Simulation summary

Ni₃GeTe₂, free-standing 2D crystal by r2SCAN+D3(BJ) => length of lattice vector a 3.898 Å, average distance from each atom to its closest neighbor 2.462 Å, vertical distance between the top and bottom atoms 5.153 Å
BiLi₂Sr₂SbTe₆ (Pm), 1 + 1 superlattice by HSE06 hybrid DFT => calculated energy gap 1.51 eV
Li₂RbTlTeSe (Pm), 2 + 2 superlattice by DFT (PBEsol) => mass density 5.181 g/cm^3, average distance from each atom to its closest neighbor 2.860 Å, length of lattice vector a 7.720 Å, lattice parameter b 4.605 Å, c 9.202 Å, conventional-cell β 90.04 °
RhCoCr₄ (Pmma), 2 + 2 superlattice by r2SCAN meta-GGA (remark: doubtful: the cells may be in different spin or electronic states, so their differences needn't come from the stated change) => V/N 11.9 A^3/atom
CoPtNiSi3 (R3m) by r2SCAN meta-GGA => V/N 13.5 A^3/atom
chalcopyrite TlCuSe₂ by DFT (PBEsol) => V/N 25.1 A^3/atom; vs experimental value: volume = 24.81 Å³/atom (diffraction)
Zr2Fe7 (C2/m) by DFT (PBEsol) => length of lattice vector a 4.768 Å, lattice parameter b 8.263 Å, c 6.203 Å, mass density 8.055 g/cm^3, average distance from each atom to its closest neighbor 2.499 Å, conventional-cell β 104.7 °
In₂Rh (Fm3̄m) by MACE-MPA-0 (machine-learned potential) => V/N 21.7 A^3/atom
ordered Zr₀.₅Ti₀.₅O₂ (Pmma), 2 + 2 superlattice by PBEsol+U => calculated energy gap 2.38 eV; vs experimental value: Zr0.5Ti0.5O2 (alloy, Pbcn): band gap = 3.65 eV (diffuse reflectance at room temperature)
LuY (P3̄m1), 4 + 4 superlattice by r2SCAN meta-GGA => E_form 0.01 eV atom⁻¹
Ti3V3MoFe (R-3), 2 + 2 superlattice by LAK (remark: doubtful: it includes the strain energy of another functional's geometry) => E_form 0.20 eV atom⁻¹
PtCuSc₃ (P2/c), 2 + 2 superlattice by r2SCAN meta-GGA => calculated energy gap 0.00 eV
Ir₂Ru₃Cu₃ (P3̄m1), 2 + 2 superlattice by PET-OMAD-S (machine-learned potential) => arithmetic mean of the Voigt and Reuss shear moduli 108.5 GPa, E_VRH 284.1 GPa, ν (Hill average) 0.310, longitudinal acoustic velocity (polycrystalline average) 5.290 km/s, S-wave velocity of the polycrystalline material 2.777 km/s, elastic-constant Debye temperature T_D 393.6 K
MnFe3 (P4/mmm) by BLYP => electronic density of states near the Fermi level (within about 0.4 eV) 1.101 states/eV per atom, spin polarization ratio near the Fermi energy 38.02 %, largest local spin magnetic moment μ_spin 2.248 μB
SnGaPtBaGe (Amm2), 2 + 2 superlattice by MACE-MPA-0 (machine-learned potential) => bulk modulus K 63 GPa
HfLi2AgAuHg (Pc), 2 + 2 superlattice by HISS => calculated energy gap 0.00 eV
Cr3Si-type AuV₃ by OFR2 (remark: doubtful: it includes the strain energy of another functional's geometry) => E_form -0.07 eV atom⁻¹
SnAt₂, free-standing 2D crystal, two layers, turned 180°, At over Sn by DFT-LDA => bilayer E_bind per unit area 0.148 J/m2
CrFe2Ru (I-4m2) by DFT (PBEsol) (remark: doubtful) => electronic density of states near the Fermi level (within about 0.4 eV) 1.094 states/eV per atom, spin polarization ratio near the Fermi energy 9.96 %, largest local spin magnetic moment μ_spin 1.624 μB
Al₂ZnAg₂Cu₂Mn (P4/mmm), 2 + 2 superlattice by PET-OMat-S (machine-learned potential) => elastic stiffness coefficient c44 60.64 GPa, ν (Hill average) 0.364, longitudinal acoustic velocity (polycrystalline average) 4.467 km/s, S-wave velocity of the polycrystalline material 2.066 km/s, elastic-constant Debye temperature T_D 283.0 K
PbCuNi₂ (Pmmn) by r2SCAN meta-GGA => V/N 13.8 A^3/atom
NiUP₂ (P4/nmm) by DFT (PBEsol) => electronic density of states near the Fermi level (within about 0.4 eV) 1.380 states/eV per atom, spin polarization ratio near the Fermi energy 47.91 %, largest local spin magnetic moment μ_spin 1.070 μB
NbAs (I4₁md) by HSE06 hybrid DFT => V/N 17.2 A^3/atom; vs experimental value: volume = 17.39 Å³/atom (diffraction)
YPtSiGe (Amm2), 1 + 1 superlattice by r2SCAN+rVV10 (remark: doubtful: it includes the strain energy of another functional's geometry) => E_form -0.97 eV atom⁻¹